First-principles data

We ran PET-OMat-S+D3(BJ) (machine-learned potential) on Al₅Sb₄Bi in R3m (remark: without LO-TO splitting) and found that its highest phonon wavenumber at q = 0 (without LO–TO splitting) is 328 cm^-1.
We ran HSE06@PBE on BaAl₂HfO₆ in P4/mmm (at 2.5 GPa) and found that its calculated electronic band gap is 3.84 eV.
We ran SevenNet-l3i5 (machine-learned potential) on CoNi₃B₂ in Fmm2 (+1.5% biaxial strain in the (001) plane) and found that its cell volume per atom is 8.9 A^3/atom.
When beta′-CuZn is calculated with PET-MAD-S 1.6 (machine-learned potential), the cell volume per atom is 12.4 A^3/atom. When it is measured, the volume is 12.77 Å³/atom (diffraction).
We ran PBE+D3(BJ) on 1T-HfS2 in P-3m1 (+2.25% shear strain between [1-100] and [0001]) and found that its energy relative to the unstrained structure is 0.409 meV/atom and its shear stress is 0.265 GPa.
When PtNiGeSi in Pmn2₁ is calculated with SCAN, the electronic DOS in a window of about ±0.2 eV centered on the Fermi energy is 0.300 states/eV per atom.
When Al3PAs2 in P3m1 (+0.5% biaxial strain in the (0001) plane) is calculated with PBE+D3(BJ), the energy relative to the unstrained structure is 0.585 meV/atom and the ⟨σ∥⟩ (tension positive) is 0.848 GPa.
We ran HSE06@PBE on CdHgMg₂Se₄ in Pmm2 (+4.5% shear strain between [010] and [100]) and found that its calculated electronic band gap is 1.69 eV.
We ran PET-OMAD-S+D3(BJ) (machine-learned potential) on Al2PSb in P3m1 (-1.5% uniaxial strain along [11-20]) (remark: without LO-TO splitting) and found that its highest phonon wavenumber at q = 0 (without LO–TO splitting) is 417 cm^-1.
When Sn₃SSe₂ in P3̄m1 is calculated with MACE-MPA-0 (machine-learned potential), the frequency of the lowest Γ-point optical mode (negative values denote imaginary frequencies) is 24.01 cm^-1.
When D022 VPt3 in I4/mmm (-3% uniaxial strain along [110]) is calculated with DFT (PBEsol), the calculated electronic band gap is 0.00 eV.
When 2H-LiNbS2 in P63/mmc is calculated with SevenNet-0 (machine-learned potential), the cell volume per atom is 16.0 A^3/atom. Measurements on it find a volume of 15.49 Å³/atom (diffraction).
We ran r2SCAN meta-GGA on CuAu-ordered Ga₀.₅Al₀.₅N and found that its E − E(C2/m) is -187.3 meV/atom.
When VNbCP in R3m is calculated with PET-OMAD-S (machine-learned potential), the cell volume per atom is 12.3 A^3/atom.
When LiMnAs in P4/nmm is calculated with DFT (PBEsol), the electronic DOS in a window of about ±0.2 eV centered on the Fermi energy is 0.409 states/eV per atom, the spin polarization near the Fermi level is 10.90 % and the max. atomic spin moment ms is 1.678 Bohr magnetons. In experiments on LiMnAs (tetragonal, antiferromagnetic, P4/nmm), the ordered moment is 3.72 μB (for Mn, 1.6 K, neutron powder diffraction).
When RhAl₅ in Amm2 (-1.5% uniaxial strain along [010]) is calculated with DFT (PBEsol), the maximum distance from Al to its first-shell neighbors is 2.918 Å and the average strain perpendicular to the loading direction is 0.401 %.